DFT results

Formula & Symmetry & System & Method & Remark & Result & observed \\
\hline
hexagonal AsFe & P6$_{3}$/mmc & - & DFT-PBEsol & not the ground state & lowest zone-centre optic mode frequency (negative when imaginary) 181.8 cm⁻¹ & - \\
rhombohedral AlO$_{3}$Y & R$\bar{3}$c & - & DFT-r2SCAN & doubtful: it includes the strain energy of another functional's geometry & relative total energy (Pm$\bar{3}$m phase taken as zero) -93.17 meV atom⁻¹ & - \\
tetragonal Al$_{2}$Ga$_{4}$P$_{3}$Sb$_{3}$ & P$\bar{4}$m2 & P$\bar{4}$m2 ordering, 22% unlike pairs & PBE+D3(BJ) & doubtful: it includes the strain energy of another functional's geometry & total energy with respect to the P$\bar{4}$m2 configuration with 44% unlike-atom pairs -1.011 meV atom⁻¹ & - \\
monoclinic Al$_{3}$Ga$_{3}$In$_{2}$N$_{8}$ & Pm & - & PBEsol+D3(BJ) & - & reciprocal of the direction-averaged inverse hole effective mass 0.593 m_e & - \\
trigonal AsGa$_{2}$InP$_{2}$ & P3m1 & - & GFN1-xTB (tight binding) & - & atomic volume 23.8 Å³ per atom & - \\
BaCaZr2O6 & P4/mmm & - & DFT (LDA) & - & density ρ 5.516 g/cc; mean nearest-neighbour (NN) spacing 2.201 angstrom; a 4.095 angstrom; unit-cell edge length c 8.184 angstrom; average of the 6 shortest interatomic distances from the Zr site 2.047 angstrom & - \\
Pt3In5Al & P3m1 & - & MACE-MPA-0 (machine-learned potential) & - & elastic stiffness c44 21.90 GPa & - \\
tetragonal BaF$_{4}$Ge & P4/nmm & - & r²SCAN+rVV10 & - & theoretical VBM–CBM gap 4.34 eV & - \\
monoclinic Sb$_{6}$SeTe$_{8}$ & Cm & - & PET-OMat-S+D3(BJ) (machine-learned potential) & - & enthalpy of formation -0.14 eV per atom & - \\
tetragonal LaNaO$_{4}$V & P4/nmm & - & PBE+U & - & magnetic moment per atom 0.00 μ_B/atom & - \\
tetragonal Ni$_{2}$O$_{7}$Tc$_{2}$ & I4$_{1}$/amd & - & PBE+U & - & magnetic moment per atom 0.00 μ_B/atom & - \\
tetragonal MoP & I4$_{1}$md & - & DFT-PBEsol & - & θ$_{D}$^el 552.7 K & MoP (hexagonal WC-type, P-6m2): Debye temperature 573 K (single crystal, calorimetric, specific heat) \\
cubic AgSn$_{2}$ & Fm$\bar{3}$m & - & DFT-PBE & - & shear modulus (VRH average) 2.81 GPa; Young's modulus E in the Hill approximation 8.28 GPa; elastic stiffness c11 70.50 GPa; elastic stiffness c12 47.31 GPa; elastic stiffness c44 0.44 GPa & - \\
trigonal C$_{3}$TaWZr & P$\bar{3}$m1 & -2.4% uniaxial deformation along [1$\bar{1}$00] & DFT-PBEsol & - & a 3.112 angstrom; unit-cell edge length c 15.62 angstrom; density ρ 12.30 g/cc; mean nearest-neighbour (NN) spacing 2.200 angstrom; minimum distance from Ta to its nearest neighbors 2.204 angstrom; maximum distance from Ta to its first-shell neighbors 2.228 angstrom & - \\
orthorhombic BiCa$_{2}$O$_{6}$Ta & Pmm2 & - & DFT (LDA) & - & theoretical lowest direct band-gap energy E$_{dir}$ 1.954 eV & - \\
α-quartz SiO2 & P3221 & -0.5% biaxial strain in the (0001) plane & PBE+D4 & - & theoretical VBM–CBM gap 5.85 eV & unstrained SiO2 (α-quartz, P3121): band gap 8.9 eV \\